First-principles data

PBEsol+DMFT gives Mn_Ti in K2NiF4-type TiSr2O4 (1 in 5) a maximum PM-phase persistent d-shell moment of 2.948 Bohr magnetons and a largest instantaneous d-shell moment m_inst of 3.155 Bohr magnetons.
r²SCAN predicts that the (111) facet of Ti-Ga compound Ti3Ga (Pm-3m) (9.2 Å film) has a vacuum work function of 4.29 eV.
SevenNet-l3i5+D3(BJ) (machine-learned potential) gives the (0001) surface of α-Ga2O3 (R-3c) (6.7 Å film) a surface energy of 1.13 J/m².
HSE gives the V-Ni compound V3Ni (Pm-3n) a N(E) within ~0.4 eV of E_F of 0.830 states/eV per atom.
r²SCAN gives 1T-TiTe2 (P-3m1) a N(E) within ~0.4 eV of E_F of 0.461 states/eV per atom.
HSE predicts that neutral Va_F in barium cobalt fluoride BaCoF6 (R-3m) (32-atom cell, from the pure elements) (remark: doubtful: it includes the strain energy of another functional's geometry) has a formation energy E_f of 0.73 eV.
rMS-RPBEl gives ordered Mg0.25Zn0.75Te (Amm2) a calculated maximum bandgap in the neighbourhood of the Fermi energy of 1.476 eV and a calculated gap between the highest occupied and lowest unoccupied levels of 1.476 eV. Measurements on Mg0.25Zn0.75Te (alloy, F-43m) find a band gap of 2.4 eV (UV-vis-NIR transmittance).
HSE gives Bi_Sb (next to 1 Al and 3 In) in AlInPSb (P3m1) (1 in 18) a ΔE_sub of 0.60 eV.